Benchmark for Sm4Si2O7S3 (I41/amd)

Density
- calculated, HSE06: 5.89 g/cm³
- experiment: 5.891 g/cm³ (single crystal, calculated from the X-ray cell)
- experiment: 5.89 g/cm³ (single crystal, calculated from the X-ray cell)

Volume
- calculated, r2SCAN: 15.29 Å³/atom
- calculated, HSE06: 15.25 Å³/atom
- experiment: 15.25 Å³/atom (diffraction)